At the PBE+D3 level, Hg3STe2 [P3m1] (+1.5% uniaxial strain along [0001], other dimensions held) (remark: without LO-TO splitting) shows a highest optical phonon frequency at Γ of 230 cm-1. At the r2SCAN+D3(BJ) level, α-AuO₂F₆ shows a unit-cell parameter a of 4.722 Å, a b-axis lattice constant of 4.962 Å, a lattice constant c of 5.072 Å, a volumetric mass density of 5.054 g/cm^3, a mean nearest-neighbour distance of 1.751 Å and a distance from gold to the closest atom in its first coordination shell of 1.917 Å. Experimentally, it has a = 4.935, b = 4.98, c = 5.013 Å (single crystal, 151 K, single-crystal X-ray diffraction, on the paper's own axes).